Simulation summary

Ge1 O4 Ti1 (space group F-43m, no. 216), pressure: 4.5 GPa
functional: BLYP
computed band gap: 4.35 eV

Re3B (space group Cmcm)
functional: r2SCAN
DOS near E_F (about ±0.2 eV): 0.548 states/eV per atom

AlGa3P4 (space group P-43m), +3% biaxial strain in the (001) plane
functional: GFN1-xTB (tight binding)
strain-induced change in total energy: 12.22 meV/atom
average in-plane normal stress (+ tensile, − compressive): 2.853 GPa

Au1 Bi1 Se2 (space group P3m1, no. 156), pressure: 2 GPa
functional: r2SCAN
DOS near E_F (about ±0.2 eV): 0.246 states/eV per atom

ordered PtS0.5Te0.5, sheet, uniaxially strained by -0.5% along a shortest lattice vector
functional: r2SCAN
DOS near E_F (about ±0.2 eV): 0.522 states/eV per atom

O5 Sb1 Ta1 (space group Pm, no. 6)
functional: PET-MAD-S 1.6+D3(BJ) (machine-learned potential)
lowest optical phonon frequency at Γ (imaginary shown as negative): 60.67 cm^-1

2H-silver gallium oxide (space group P63/mmc, no. 194), -3.6% biaxial strain parallel to (0001)
functional: PBE
computed band gap: 0.62 eV
experimental value: unstrained AgGaO2 (β, cristobalite type): band gap = 2.18 eV

K2PtF6 (space group P-3m1)
functional: HSE06
computed smallest direct gap: 4.705 eV

Ba1 Fe2 S4 (space group P6322, no. 182)
functional: PBEsol
calculated density: 3.694 g/cc
mean distance to the closest neighbouring atom: 2.310 Å
cell length a: 5.982 Å
cell parameter along the c axis: 10.94 Å
average distance from the S site to its 2 nearest neighbors: 2.152 Å

TiNbCu4 (space group F-43m)
functional: PBE
DOS near E_F (about ±0.2 eV): 1.661 states/eV per atom

Pt1 Ru4 (space group P-3m1, no. 164), -1% biaxial strain parallel to (0001)
functional: r2SCAN
cell length a: 2.689 Å
cell parameter along the c axis: 21.97 Å
calculated density: 14.47 g/cc
mean distance to the closest neighbouring atom: 2.634 Å
shortest Pt nearest-neighbour distance: 2.689 Å
longest Pt bond length in the first coordination shell: 2.924 Å

Mo1 N2 Ru2 Zr1 (space group P4mm, no. 99)
functional: MACE-MPA-0 (machine-learned potential)
mean atomic volume: 13.0 A^3/atom

Ag1 Cu1 Ni1 Sn1 (space group Pmm2, no. 25), -1.5% axial strain in the [001] direction
functional: PET-OMat-S (machine-learned potential)
strain-induced change in total energy: 0.841 meV/atom
uniaxial normal stress (compression negative): -1.192 GPa

TaCuAl (space group Amm2)
functional: r2SCAN
cell length a: 8.029 Å
b-axis length: 5.033 Å
cell parameter along the c axis: 8.524 Å
calculated density: 10.47 g/cc
mean distance to the closest neighbouring atom: 2.554 Å
shortest Ta nearest-neighbour distance: 2.847 Å

ordered Sn0.5Ge0.5 (space group P3m1, no. 156)
functional: r2SCAN+SOC
DOS near E_F (about ±0.2 eV): 0.087 states/eV per atom

K1 La1 O2 (space group R-3m, no. 166), biaxially strained by +3.6% in the (10-10) plane, cell otherwise fixed
functional: PBE
computed band gap: 3.45 eV

Mg5 O6 Zn1 (space group C2/m, no. 12), -1% biaxial strain parallel to (001)
functional: PBE
longest Zn bond length in the first coordination shell: 2.157 Å
(001) out-of-plane strain: 0.486 %

N6 Nb1 Ta5 (space group Cm, no. 8), pressure: 20 GPa
functional: SCAN
DOS near E_F (about ±0.4 eV): 0.095 states/eV per atom

α-zirconium, +3% biaxial strain parallel to (10-10)
functional: PBE
remark: doubtful
Fermi velocity averaged over the Fermi surface: 2.829 10⁵ m/s
strain-induced change in total energy: 18.97 meV/atom

B1 Mg1 Na1 O3 (space group C2/c, no. 15)
functional: PBEsol
direction-averaged hole mass m_h (harmonic mean): 1.600 m0

Al1 In1 O6 Sc1 Y1 (space group R3, no. 146), -1.5% axial strain in the [1-100] direction
functional: PBE
effective mass of electrons: 0.46 m0

Al1 Ga2 Gd1 O6 (space group Cm, no. 8)
functional: PBE
effective mass of electrons: 0.31 m0

hexagonal-diamond germanium (space group P63/mmc, no. 194)
functional: PET-MAD-S 1.6 (machine-learned potential)
bulk modulus B_0: 60 GPa
experimental value: Ge (4-coordinated, Fd-3m): bulk modulus = 75 GPa

Li3VO4 (space group Pnma), -1.5% uniaxial strain along [001]
functional: PBEsol
computed smallest direct gap: 3.901 eV
experimental value: unstrained Li3VO4 (Pmn21): optical gap = 3.87 eV (single crystal, UV-visible transmission edge)

cubic perovskite rubidium germanium iodide
functional: WC
mean atomic volume: 40.3 A^3/atom
experimental value: volume = 43.07 Å³/atom (diffraction)

Cl1 Mn2 P1 (space group Cm, no. 8)
functional: PBEsol
shortest P nearest-neighbour distance: 2.191 Å
longest P bond length in the first coordination shell: 2.309 Å

Al8 Ba5 Fe1 (space group C2/m, no. 12)
functional: PBE
largest on-site spin moment: 2.510 μB

Cd1 Mn1 S2 (space group Cm, no. 8), +2.4% axial strain in the [100] direction
functional: PBEsol
cell length a: 7.118 Å
b-axis length: 11.92 Å
cell parameter along the c axis: 6.499 Å
calculated density: 4.183 g/cc
mean distance to the closest neighbouring atom: 2.424 Å
shortest Cd nearest-neighbour distance: 2.526 Å

hafnium monosilicide (space group Cmmm, no. 65)
functional: PBE
mean atomic volume: 17.7 A^3/atom
experimental value: HfSi (Pnma): volume = 16.97 Å³/atom (diffraction)

strontium subnitride (space group R-3m, no. 166), in the Ba2N lattice
functional: LDA
DOS near E_F (about ±0.2 eV): 0.312 states/eV per atom
Fermi velocity averaged over the Fermi surface: 4.869 10⁵ m/s

Co2 O1 S1 Sb2 (space group Pm, no. 6)
functional: LDA
computed band gap: 0.00 eV

ordered CdSnS0.5Te1.5 (space group Pmmm, no. 47)
functional: PET-MAD-S 1.6 (machine-learned potential)
ΔE_f: -0.38 eV atom⁻¹